trigonal MgCo₆Si₄Ge₂ (P3m1) | SevenNet-l3i5 (machine-learned potential) | volume per atom 12.4 Å^3/atom
α-PbO (P4/nmm) | PBE+D3(BJ) | volume per atom 20.3 Å^3/atom; vs experiment: volume 19.88 Å³/atom (300 K, diffraction)
tetragonal tungsten fluoride W₂F₅ (P4/mmm) | DFT-PBE | volume per atom 18.5 Å^3/atom
rhombohedral ordered Mg₀.₅Hg₀.₅S (R3m) | r2SCAN+rVV10 | volume per atom 21.7 Å^3/atom
Sn2SiC (Cm) | DFT (r2SCAN) | volume per atom 20.8 Å^3/atom
cubic NaCsGeF₆ (F-43m) | PBEsol+D3 | volume per atom 16.8 Å^3/atom
trigonal cadmium copper oxide CdCu₅O₆ (P3m1), under 8 GPa pressure | DFT-PBE | volume per atom 11.7 Å^3/atom
CaCo2Ge2 (I4/mmm) | MACE-MPA-0 (machine-learned potential) | volume per atom 16.3 Å^3/atom
cubic hafnium boride HfB₁₂ (Fm-3m) | rSCAN | volume per atom 7.7 Å^3/atom
monoclinic indium lithium oxide InLiO (C2/m), under 4 GPa pressure | DFT (r2SCAN) | volume per atom 15.3 Å^3/atom
monoclinic MgSnGe₂Sb₄ (Cm), under uniaxial strain of -3% in the [010] direction | MACE-MPA-0 (machine-learned potential) | volume per atom 26.1 Å^3/atom
monoclinic TaSiC₂ (Pm), +1% isotropic strain within the (001) plane | DFT (LDA) | volume per atom 12.0 Å^3/atom
tetragonal Fe-Pt-Ni compound FePt₂Ni (P4/mmm), under uniaxial strain of +2% in the [001] direction | EAM (force field) | volume per atom 12.8 Å^3/atom
tetragonal hafnium tin sulfide HfSn₃S₈ (P-4m2) | DFT-PBEsol | volume per atom 21.8 Å^3/atom
Cd5ZnS6 (Cm) | DFT (r2SCAN) | volume per atom 24.4 Å^3/atom
rhombohedral lanthanum lead titanium oxide La₂PbTiO₆ (R-3) | MACE-MPA-0+D3(BJ) (machine-learned potential) | volume per atom 14.9 Å^3/atom